Computed values

1. cesium hexafluoroantimonate (R-3): r2SCAN mean atomic volume 18.1 A^3/atom [experiment: volume 18.62 Å³/atom (diffraction)]
2. RbKTa2O6 (R3m): r2SCAN mean atomic volume 13.0 A^3/atom
3. SnZnRb2S4 (I-4): r2SCAN shear modulus μ 11.9 GPa, Young's modulus E 31.3 GPa
4. HfURb2O6 (P4/mmm): r2SCAN heat of formation -3.08 eV per atom
5. SnMg3 (I4/mmm), wavelength: 250, thickness: 10: PBE minimum plasma energy over polarizations 6.06 eV, lowest plasmon energy 11.87 eV, L* 92, width of the spectral range with hyperbolic behavior 0.00 eV
6. NbBiBa2O6 (R-3): r2SCAN+rVV10 calculated VBM–CBM gap 2.38 eV [experiment: NbBiBa2O6 (double perovskite, R-3): band gap 2.8 eV (film, 300 K, UV-vis-NIR absorption)]
7. CaMgTe2O6 (R-3): r2SCAN magnetic moment 0.00 μB per atom
8. Lu2CCl2 (R-3m): r2SCAN+D4 effective mass of electrons 0.52 m_0
9. KC4N3 (R32): HSE06+D3 magnetic moment 0.00 μB per atom
10. Cs2SiP2 (Ibam), temperature: 300: Boltzmann equation in PET-MAD, on a structure that the potential relaxed and DFT didn't average κ_L at 300 K (MLIP, BTE) 1.88 W m-1 K-1, lattice thermal conductivity along the most conductive direction at 300 K from the Boltzmann transport equation with a machine-learned potential 4.44 W m-1 K-1, κ_L along the lowest-κ direction at 300 K (MLIP, BTE) 0.46 W m-1 K-1, lattice thermal conductivity anisotropy ratio κ_max/κ_min at 300 K (BTE, machine-learned potential) 9.62, directionally averaged lattice thermal conductivity κ_L of the isotopically pure crystal at 300 K from the phonon BTE with an ML potential 1.89 W m-1 K-1, average phonon linewidth-to-frequency ratio at 300 K from the Boltzmann transport equation with a machine-learned interatomic potential 2.6 %
11. GaInS2 (R3m): r2SCAN+rVV10 calculated Kane energy at the minimum direct band gap 2.33 eV, calculated absorption onset relative to the band gap 0.24 eV
12. GaNiBaNa (Cmcm): PBEsol magnetic moment 0.00 μB per atom